Computed values

## tetragonal ZnO [No. 136], (100) slab, 8.3 Å film
PBEsol results
mean nearest-neighbour (NN) spacing: 1.892 Å
z_max − z_min of the slab's atomic positions: 6.092 Å
min. internuclear distance: 1.849 Å

## orthorhombic AlSc2As3 [No. 71], (001) slab, 5.7 Å film
PBE results
mean nearest-neighbour (NN) spacing: 2.663 Å
z_max − z_min of the slab's atomic positions: 3.894 Å
min. internuclear distance: 2.595 Å

## MgCdPb2O4 [I4mm]
r2SCAN results
directionally averaged hole effective mass (harmonic mean): 1.081 m_e

## orthorhombic NiSi [No. 59], (100) slab, 8.8 Å film
optB88-vdW results
remark: doubtful: it includes the strain energy of another functional's geometry
specific surface energy: 1.60 J/m2

## cubic Cu2O [No. 224]
rigid-ion Morse (force field) results
mean atomic volume: 13.0 Å³ per atom
experiment: volume = 12.97 Å³/atom (diffraction)

## monoclinic ZnMg2O3 [No. 10], neutral Va_Mg defect (site 1 of 3), 24-atom cell, from the pure elements
LDA results
ΔE_f: 8.27 eV

## tetragonal SnTiSr2O6 [No. 87]
MACE-MPA-0 (machine-learned potential) results
mean atomic volume: 12.9 Å³ per atom

## orthorhombic TiNiSi [Pnma], (001) surface, 10.5 Å film
PBE results
mean density of states in a window of roughly ±0.2 eV centred on E_F: 0.829 states/eV per atom

## monoclinic SiO2 [No. 9], (010) slab, 13.1 Å film
PBE+D3 results
electron affinity (EA): 4.96 eV
experiment: SiO2 (amorphous): electron affinity = 0.9 eV (300 K, approximate)

## rhombohedral InTe [No. 160], two-dimensional (2D) nanosheet, 3 layers
PBE+D3(BJ) results
remark: doubtful
ionisation energy: 4.80 eV

## MgSiO3 [C2/m], (001) surface, 11.1 Å film
HSE06@PBE results
electron affinity (EA): 3.12 eV

## Ti2HfCN2 [Imm2]
PBEsol results
mean density of states in a window of roughly ±0.4 eV centred on E_F: 0.337 states/eV per atom

## hexagonal Pd5La [No. 191], neutral Va_Pd defect (6-fold site), 36-atom cell, Pd-rich
MACE-MPA-0 (machine-learned potential) results
ΔE_f: 1.08 eV

## TiSnSe4 [P3m1], Bi substituting for Ti, 1 in 4
PBE results
remark: doubtful: it includes the strain energy of another functional's geometry
substitution energy: 2.63 eV

## Sn2SiGeO8 [Immm], neutral Si-on-Sn antisite, 24-atom cell, from the pure elements
MACE-MPA-0 (machine-learned potential) results
ΔE_f: -1.93 eV

## orthorhombic Sn8AuPd [No. 21], (010) slab, 11.5 Å film
LDA results
workfunction: 4.16 eV

## gamma-CuTi-type AgZr, (001) slab, 6.5 Å film
MACE-MPA-0 (machine-learned potential) results
specific surface energy: 2.23 J/m2

## WReSn2S8, two-dimensional (2D) nanosheet
PBE results
mean nearest-neighbour (NN) spacing: 2.441 Å
separation of the outermost nuclei along the surface normal: 3.161 Å
lattice parameter along the a axis: 6.691 Å
b: 12.62 Å
mean nearest-neighbour (NN) distance of rhenium for a coordination number of 6: 2.402 Å
mean nearest-neighbour (NN) distance of tungsten for a coordination number of 6: 2.430 Å

## W2Mo [Fmmm], (001) surface, 20.2 Å film
PBE results
mean density of states in a window of roughly ±0.2 eV centred on E_F: 0.625 states/eV per atom

## trigonal Mo2S2SeTe [No. 156], As_Se defect (site 1 of 2), 1 in 6
rVV10 results
substitution energy: 1.14 eV

## GaAl4P3As2 [R3m]
PBEsol results
remark: without LO-TO splitting
top zone-centre optical mode: 451 cm⁻¹

## MgZnO2 [P3m1], (11-20) surface, 9.9 Å film
LDA results
remark: doubtful: it includes the strain energy of another functional's geometry
specific surface energy: 1.34 J/m2

## orthorhombic TaTiSi4 [No. 38], (010) slab, 7.1 Å film
PBE results
workfunction: 4.64 eV

## Cu2GeSe3 [Cc], (010) surface, 17.6 Å film
r2SCAN results
ionisation energy: 4.99 eV

## Ti2NbN3 [Immm], neutral Nb vacancy, 30-atom cell
PBEsol results
mean density of states in a window of roughly ±0.4 eV centred on E_F: 0.401 states/eV per atom

## orthorhombic NiFeB2 [No. 31], (100) slab, 4.6 Å film
PBEsol results
remark: doubtful
specific surface energy: 3.35 J/m2

## AlNbN2 [R-3m], (11-20) surface, 4.3 Å film
LDA results
mean nearest-neighbour (NN) spacing: 2.028 Å
z_max − z_min of the slab's atomic positions: 2.836 Å
min. internuclear distance: 1.961 Å

## Zr3Cu4Si2 [P31m], Al substituting for Si, 1 in 6
SevenNet-0 (machine-learned potential) results
substitution energy: 1.22 eV

## Ge2SiN4 [P21/m]
LDA results
theoretical direct band gap: 2.773 eV

## TiHfS2Se2, two-dimensional (2D) nanosheet
LDA results
remark: doubtful
workfunction: 5.72 eV

## cubic Ru2Zr4N [No. 227], neutral Va_Zr defect (6-fold site), 28-atom cell, from the pure elements
r2SCAN results
ΔE_f: 3.23 eV

## HfO2, (100) film, about 8 Å thick, with Se for the outermost O
r2SCAN results
ionisation energy: 5.97 eV